| compound | symmetry | theory | volume [Å³/atom] | measured |
|---|---|---|---|---|
| strontium gallate (SrGa₂O₄) | P6₃ | r²SCAN | 14 | SrGa2O4 (P21/c): volume = 14.42 Å³/atom (diffraction) |
| Pb2Bi2Se5 | P-3m1 | r²SCAN+rVV10 | 29 | - |
| Y₄Sb₃ | R3̄m | LDA | 28 | Y4Sb3 (I-43d): volume = 26.47 Å³/atom (diffraction) |
| Ti₂Sc₂O₇ | C2/c | r²SCAN+U+rVV10 | 11 | - |